First-principles data

[GGA-PBEsol] Sc3AlN4 [P-43m, No. 215] (remark: without LO-TO splitting): highest zone-center phonon frequency = 626 cm-1
[GGA-PBE] RhCuAl2 [P2/m, No. 10] (remark: without LO-TO splitting): highest zone-center phonon frequency = 356 cm-1
[MACE-MPA-0+D3(BJ) (machine-learned potential)] HfZr2SiO8 [I-4, No. 82] (remark: without LO-TO splitting): highest zone-center phonon frequency = 783 cm-1
[PET-OMat-S (machine-learned potential)] BaMnSn2 [I4/mmm, No. 139] (remark: without LO-TO splitting): highest zone-center phonon frequency = 208 cm-1
[MACE-MPA-0 (machine-learned potential)] ZrSiC2 [P3m1, No. 156] (remark: without LO-TO splitting): highest zone-center phonon frequency = 712 cm-1
[PET-OMat-S (machine-learned potential)] Co2Mn [I4/mcm, No. 140] (remark: without LO-TO splitting): highest zone-center phonon frequency = 333 cm-1
[PET-OMat-S (machine-learned potential)] Nb3Si3C5 [Cm] (remark: without LO-TO splitting): highest zone-center phonon frequency = 857 cm-1
[MACE-MPA-0 (machine-learned potential)] CdHgSSe [P3m1, No. 156] (remark: without LO-TO splitting): highest zone-center phonon frequency = 236 cm-1
[MACE-MPA-0+D3(BJ) (machine-learned potential)] Sn2SiGeO8 [I-4] (remark: without LO-TO splitting): highest zone-center phonon frequency = 839 cm-1
[GFN1-xTB (tight binding)] In5BP6 [Cm, No. 8] (remark: without LO-TO splitting): highest zone-center phonon frequency = 533 cm-1
[r2SCAN meta-GGA] sulvanite-type copper tantalum selenide [P-43m, No. 215], [111] axis strained by +2.4%, remaining dimensions unchanged (remark: without LO-TO splitting): highest zone-center phonon frequency = 279 cm-1
[GGA-PBE] TaVN2 [P-3m1] (remark: without LO-TO splitting): highest zone-center phonon frequency = 555 cm-1
[GGA-PBE] β-tin silicon [I4_1/amd, No. 141] (remark: without LO-TO splitting): highest zone-center phonon frequency = 325 cm-1; vs observed: Si (Fd-3m): highest zone-centre phonon = 520 cm⁻¹ (Raman scattering)
[EAM (force field)] CoNiCu [P3m1, No. 156] (remark: without LO-TO splitting): highest zone-center phonon frequency = 271 cm-1
[GGA-PBEsol] Sr5Zn4Al [P4/mmm] (remark: without LO-TO splitting): highest zone-center phonon frequency = 195 cm-1
[GGA-PBE] α-tin [Fd-3m, No. 227], -1.6% [001] uniaxial strain (remark: without LO-TO splitting): highest zone-center phonon frequency = 175 cm-1; vs observed: Sn (diamond cubic (alpha-Sn), Fd-3m): highest zone-centre phonon = 198 cm⁻¹ (film, 300 K, Raman spectroscopy)
[PET-MAD-S 1.6 (machine-learned potential)] ReMoO6 [P21/m] (remark: without LO-TO splitting): highest zone-center phonon frequency = 929 cm-1
[PET-OMat-S (machine-learned potential)] Ca2BiVO6 [I4/m, No. 87] (remark: without LO-TO splitting): highest zone-center phonon frequency = 734 cm-1
[PET-MAD-S 1.6 (machine-learned potential)] La2ZrN2S2 [P-6m2, No. 187] (remark: without LO-TO splitting): highest zone-center phonon frequency = 486 cm-1
[GGA-PBEsol] InBiPBr, sheet (remark: without LO-TO splitting): highest zone-center phonon frequency = 249 cm-1
[GGA-PBE] Ag3IBr2 [P-3m1] (remark: without LO-TO splitting): highest zone-center phonon frequency = 115 cm-1
[MACE-MPA-0 (machine-learned potential)] LuSi2TaO8 [I-4m2], on the lattice of LaSi2TaO8 (remark: without LO-TO splitting): highest zone-center phonon frequency = 925 cm-1
[PET-OMat-S (machine-learned potential)] Pt3Hg3Mg2 [Pm, No. 6] (remark: without LO-TO splitting): highest zone-center phonon frequency = 298 cm-1
[DFT-LDA] KAg2BN2 [I4/mmm] (remark: without LO-TO splitting): highest zone-center phonon frequency = 1687 cm-1